Calculated properties

We ran r²SCAN on LiSc2OsO6 (P21/c) (+1.5% biaxial strain in the (001) plane) and found that its atomic volume is 10.6 A^3/atom.
When TlGaSSe (P63mc) (+2.4% uniaxial strain along [11-20]) is calculated with HSE06+D3, the atomic volume is 26.5 A^3/atom.
When ordered Cd0.5Hg0.5S (Pna21) (+0.75% biaxial strain in the (001) plane) is calculated with HSE06, the atomic volume is 26.0 A^3/atom.
We ran LDA on BaMgAuSi2 (I-4m2) and found that its atomic volume is 20.8 A^3/atom.
We ran PBEsol on Ge3Si2C (Cm) (+1% biaxial strain in the (001) plane) and found that its atomic volume is 17.8 A^3/atom.
We ran SOGGA on BaZnGa2Ge (I-4m2) and found that its atomic volume is 21.2 A^3/atom.
When MgCd3SSe3 (P3m1) is calculated with PET-OMat-S (machine-learned potential), the atomic volume is 28.2 A^3/atom.
When CdHgZn8Se6Te4 (C2) is calculated with r²SCAN, the atomic volume is 26.2 A^3/atom.
When Sc2Ag2Cu2InSn (P-4m2) is calculated with HSE06, the atomic volume is 18.0 A^3/atom.
When MgGeZnSe3 (P3m1) (at 0.5 GPa) is calculated with HSE06, the atomic volume is 20.5 A^3/atom.
We ran r²SCAN on Ru2N (I41/amd) and found that its atomic volume is 11.3 A^3/atom.
When Sn3S2Se2Te2 (P-3m1) (P3m1 order with 17% unlike pairs) is calculated with rev-vdW-DF2, the atomic volume is 26.9 A^3/atom.
When C8H6Br4 (P-1) (at 4 GPa) is calculated with r2SCAN+D3(BJ), the atomic volume is 12.0 A^3/atom. In experiments on C8H6Br4 (P-1) at ambient pressure, the volume is 14.70 Å³/atom (100 K, diffraction).
When TeSe (P63mc) is calculated with PET-OMAD-S (machine-learned potential), the atomic volume is 41.6 A^3/atom.
We ran r2SCAN+D3(BJ) on In4S2Se3Te (Pm) and found that its atomic volume is 26.6 A^3/atom.
When Ag4CuAl3 (P2/m) is calculated with optB86b-vdW, the atomic volume is 15.8 A^3/atom.
When TaTiRu2 (P4/mmm) is calculated with TM, the atomic volume is 15.1 A^3/atom.
We ran PBEsol on Fe2YO (Imma) (-1.5% uniaxial strain along [010]) and found that its atomic volume is 13.8 A^3/atom.
When Co2PtSiGe (Amm2) (at 4 GPa) is calculated with PET-OMat-S (machine-learned potential), the atomic volume is 13.9 A^3/atom.
We ran LDA on HgPbSeTe (R3m) and found that its atomic volume is 34.5 A^3/atom.
When C30H18 (C2/c) (at 2 GPa) is calculated with HSE06+D3, the atomic volume is 9.2 A^3/atom. When C30H18 (C2/c) at ambient pressure is measured, the volume is 10.65 Å³/atom (296 K, diffraction).
When CoPdFe (Imm2) is calculated with EAM (force field), the atomic volume is 12.7 A^3/atom.
We ran r²SCAN on Ti4In2Sn5Ge (Cm) and found that its atomic volume is 20.4 A^3/atom.
When C5H10N2Te2 (C2/c) (at 2 GPa) is calculated with r2SCAN+D3(BJ), the atomic volume is 9.5 A^3/atom.